At the DFT (r2SCAN) level, a neutral H interstitial in Ga5N2P2As in R3m (40-atom cell, from the pure elements) shows a defect formation energy of 0.10 eV. At the HSE06@PBE level, ordered In0.75Al0.25P (11-20) in P3m1 (4.1 Å film) shows a theoretical band gap of 2.75 eV. Measurements on In0.75Al0.25P (alloy, P63mc) find a band gap of 2.05 eV (nanostructure, 300 K, cathodoluminescence). At the HSE06@PBE level, a (110)-oriented surface of potassium indium sulfide KInS2 in I-42d (7.6 Å film) shows a theoretical smallest direct gap of 3.168 eV. According to DFT (PBE), Sc4InN5 in Immm has a lowest optical phonon at the zone centre (negative if imaginary) of 112.8 cm⁻¹. At the PET-MAD-S 1.6 (machine-learned potential) level, the As(Se) defect in ZrSeTe in P-6m2 (1 in 8) (remark: doubtful: it includes the strain energy of another functional's geometry) shows a substitution energy of 1.18 eV. At the PBE+D3(BJ) level, a sheet of Ga2SeS in R3m (2 layers) (remark: doubtful) shows an ionization potential of 5.44 eV. According to PBEsol+D3(BJ), Ge2PbSiN4O2 in P1 has an energy of formation of -0.65 eV per atom. At the rev-vdW-DF2 level, orthorhombic GeSe shows a volume of 23.4 Å³ per atom. Experiment gives it a volume of 22.57 Å³/atom (diffraction). According to PBE0@PBE, MgZnSe2 in P63mc has a theoretical band gap of 3.24 eV. At the r2SCAN+D3(BJ) level, InGaNSb in R3m shows a theoretical band gap of 0.00 eV. According to HSE06@PBE, the V(Se) (q = 0) defect (site 3 of 3) in ordered GaTe0.25Se0.75 in P3m1 (32-atom cell) has a theoretical widest gap near the Fermi level of 0.820 eV and a theoretical gap between filled and empty levels of 0.820 eV. At the AM05 level, intermetallic CoFe (010) in P2_1/m (7.9 Å film) shows a net moment of 2.21 μB per atom. At the DFT (PBE) level, ZnCdSSe in I2_12_12_1 shows an energy of formation of -0.68 eV per atom. At the PBE+D3(BJ) level, an atomically thin sheet of bulk Janus 3R-MoSSe (2 layers) (remark: doubtful) shows an ionization potential of 5.75 eV. According to RPBE, wurtzite AlAs (11-20) in P6_3mc (4.0 Å film) has an electron affinity of 3.39 eV. When AlAs (F-43m) is measured, the electron affinity is 3.5 eV (approximate value). According to DFT (PBEsol), the W(Nb) defect in Nb in I4/mmm (under +1.5% of biaxial strain in the (001) plane, 1 in 32) has a lattice constant a of 3.319 Å, a lattice constant c of 3.211 Å, a mean distance from the doped site to its 14 nearest neighbours of 3.012 Å and a change in volume per atom of -0.265 %. At the HSE06@PBE level, an atomically thin sheet of PtTeS shows an electron affinity of 4.16 eV. According to r2SCAN+rVV10, the magnesium zirconium indium carbide MgZrInC in P-6m2 has a density of states within about 0.4 eV of the Fermi level of 0.257 states/eV per atom. At the DFT (LDA) level, half-Heusler MgCuSn (110) (6.5 Å film) (remark: doubtful) shows a density of states within about 0.2 eV of the Fermi level of 0.415 states/eV per atom. At the PET-MAD-S 1.6+D3(BJ) (machine-learned potential) level, Al3InP2AsSb in Pmm2 shows a volume of 24.1 Å³ per atom. According to PET-MAD-S 1.6 (machine-learned potential), Cd substituting for Al in RhCuAl4 in I422 (1 in 16) has a substitution energy of 0.71 eV. At the DFT (PBEsol) level, intermetallic CoRu (11-20) in R-3m (5.2 Å film) shows a work function of 4.57 eV. According to DFT (PBEsol), the V(N) (q = 0) defect (site 2 of 4) in ordered Ta0.375Nb0.625N in Pm (32-atom cell) has a mean outward shift of the defect site's first shell of neighbours of -0.006 Å and a largest shift of a host atom of 0.041 Å. According to AM05, the V(Ba) (q = 0) defect (site 2 of 2) in barium zirconium tin oxide Ba3ZrSn2O9 in P-3m1 (45-atom cell) (remark: doubtful: the moment doesn't fit the electron count, so bands are partly filled on this k-mesh) has a theoretical widest gap near the Fermi level of 2.575 eV and a theoretical gap between filled and empty levels of 0.000 eV. According to EAM (force field), NiFePdCo in P31m has a bulk modulus of 152 GPa. At the MACE-MPA-0 (machine-learned potential) level, In3PAsSb in P3m1 shows an energy of formation of -0.17 eV per atom. At the DFT (r2SCAN) level, intermetallic Cs3RbAu7Sn2 in R3m shows a density of states within about 0.4 eV of the Fermi level of 0.262 states/eV per atom and an energy of mixing from Cs4Au7Sn2 and Rb4Au7Sn2 in the R-3m structure of 2.081 meV/atom. According to optB88-vdW, Si substituting for Sb (site 1 of 3) in BiSb3Se6 in Cm (1 in 9) (remark: doubtful: it includes the strain energy of another functional's geometry) has a substitution energy of 0.75 eV. At the DFT (PBE) level, the (100) surface of Cd3Se2S in Imm2 (6.5 Å film) shows a theoretical band gap of 1.52 eV. According to r2SCAN+D3(BJ), the Se(Ge) (q = 0) defect in ordered Sn0.5Ge0.5Se2 in P-3m1 (24-atom cell, from the pure elements) has a defect formation energy of 0.96 eV. At the DFT (PBEsol) level, In3NPAs in P3m1 shows an energy of formation of 0.04 eV per atom. At the DFT (PBEsol) level, rocksalt InN (110) in Fm-3m (11.5 Å film) shows a work function of 4.50 eV.